First-principles data

compound  space group  system  expt.  functional  remark  result
Ga<sub>2</sub>In<sub>3</sub>P<sub>3</sub>Sb<sub>2</sub>  #160  -  -  PET-OMat-S+D3(BJ) (machine-learned potential)  -  lowest optical phonon at the zone centre (negative if imaginary) 18.48 cm⁻¹
Mg<sub>3</sub>BeSeS<sub>3</sub>  #8  -  -  r2SCAN+D3(BJ)  -  mean electron effective mass 0.31 m_e
ordered Mg<sub>0.5</sub>Cd<sub>0.5</sub>S  #6  -  -  r2SCAN meta-GGA  -  mean distance from S to its 4 nearest neighbours 2.516 Å
tungsten dioxide (WO<sub>2</sub>)  #225  at 15 GPa  WO2 (P21/c) at ambient pressure: volume 11.09 Å³/atom (diffraction)  DFT-LDA  -  volume 9 Å³/atom
anti-ThCr2Si2-type BiLa<sub>2</sub>O<sub>2</sub>  -  -  -  r2SCAN meta-GGA  -  volume 24 Å³/atom
Al<sub>2</sub>Ta  #65  -  -  r2SCAN meta-GGA  -  density of states within about 0.2 eV of the Fermi level 0.418 states/eV per atom
In<sub>2</sub>S<sub>2</sub>Te  #109  -  -  AM05  -  mean electron effective mass 0.24 m_e
Al<sub>4</sub>N<sub>3</sub>P  #156  at 9 GPa  -  DFT (PBEsol)  -  lowest optical phonon at the zone centre (negative if imaginary) 83.31 cm⁻¹
6H-Ta<sub>2</sub>Ba<sub>4</sub>O<sub>9</sub>  #176  -  -  HSE06 hybrid DFT  -  theoretical band gap 5.6 eV
diamond (carbon)  -  -  volume 5.67 Å³/atom (313 K, diffraction)  HISS  -  volume 5 Å³/atom
ZnHgCd<sub>2</sub>S<sub>4</sub>  #156  -  -  DFT (PBEsol)  -  theoretical smallest direct gap 0.597 eV
ordered Ga<sub>0.8</sub>Al<sub>0.2</sub>Sb  #44  -  -  PET-OMat-S (machine-learned potential)  -  lowest optical phonon at the zone centre (negative if imaginary) 48.15 cm⁻¹; mean lattice thermal conductivity at 300 K 22.58 W/(m K); mean lattice thermal conductivity at 300 K with a single isotope of each element 22.96 W/(m K)
ZnRh<sub>2</sub>Nb  #69  -  -  r2SCAN meta-GGA  -  volume 15 Å³/atom
GaNi<sub>2</sub>Zn  #225  -  -  HSE06 hybrid DFT  without LO-TO splitting  highest zone-center phonon frequency 227 cm-1
Mg<sub>2</sub>CaS<sub>3</sub>  #164  -  -  DFT (PBEsol)  -  volume 19 Å³/atom
HfAg<sub>2</sub>Cs<sub>2</sub>Se<sub>2</sub>S<sub>2</sub>  #5  -  -  DFT (PBEsol)  -  bulk modulus 25 GPa